Calculated properties

Compound; Space group; System; Method; Volume [Å³ per atom]; experiment
CdMnTe2; Cm; biaxial ε∥ = +1.5%, (001) plane; GGA-PBEsol; 32.2; -
PdSn; Pnma; biaxial ε∥ = +1%, (100) plane; r2SCAN meta-GGA; 19.7; unstrained PdSn (Pnma): volume = 18.74 Å³/atom (diffraction)
InGaMgO4; R3m; -; PET-OMat-S (machine-learned potential); 12.1; -
TaVRu2; P4/mmm; biaxial ε∥ = -0.75%, (001) plane; GGA-PBEsol; 14.2; -
hcp iridium; P6_3/mmc; biaxial ε∥ = -1%, (0001) plane; GFN1-xTB (tight binding); 15.2; unstrained Ir (Fm-3m): volume = 14.15 Å³/atom (diffraction)
Na6SbBi; P-6m2; under uniaxial strain of -0.5% in the [1-100] direction; GGA-PBE; 30.7; -
W3NbS4Te4; P3m1; biaxial ε∥ = -1.2%, (0001) plane; r2SCAN+D3(BJ); 21.2; -
HfWN2; P-6m2; -; rSCAN; 10.8; -
ordered Cd0.2Mg0.8O; I-4m2; biaxial ε∥ = -1.6%, (001) plane; SCAN; 12.4; -
T′-praseodymium cuprate; -; biaxial ε∥ = +1.6%, (001) plane; PET-OMat-S (machine-learned potential); 14.5; unstrained Pr2CuO4 (I4/mmm): volume = 13.69 Å³/atom (diffraction)
hexagonal sodium antimonide; P6_3/mmc; biaxial ε∥ = +0.75%, (0001) plane; GGA-PBEsol; 29.1; unstrained Na3Sb (P63/mmc): volume = 29.48 Å³/atom (diffraction)
Ge2SiC; R3m; -; DFT-LDA; 15.1; -
inverse Heusler Ti2CoSi; -; biaxial ε∥ = -1%, (001) plane; DFT-LDA; 12.6; -
FePdB2; Amm2; biaxial ε∥ = +2.4%, (001) plane; GGA-PBE; 9.5; -
ordered TaW0.5Mo0.5C2; Amm2; biaxial ε∥ = -1.5%, (010) plane; r2SCAN meta-GGA; 10.7; -
rock salt lead selenide; -; under uniaxial strain of +1.6% in the [110] direction; GGA-PBEsol; 28.6; unstrained PbSe (Fm-3m): volume = 28.71 Å³/atom (diffraction)
silver; C2/m; -; SCC-DFTB (tight binding); 19.3; Ag (Fm-3m): volume = 17.05 Å³/atom (293 K, diffraction)
ordered Ta0.5Nb0.5N; P-6; under uniaxial strain of +3% in the [0001] direction; GGA-PBE; 11.8; -
Si8C3Ge5; Pm; -; PET-OMat-S (machine-learned potential); 17.5; -
ordered Na0.5Li0.5MnS2; Pm; -; MACE-MPA-0 (machine-learned potential); 21.9; -
NbMo3S7Se; Pm; biaxial ε∥ = +3%, (001) plane; r2SCAN+D3(BJ); 19.4; -
HfTaCSi; R3m; -; MACE-MPA-0 (machine-learned potential); 14.7; -
Si3Ge5; Pm; -; PET-OMat-S (machine-learned potential); 22.4; -
Ta2TiVC4; P2/m; -; GGA-PBE; 10.4; -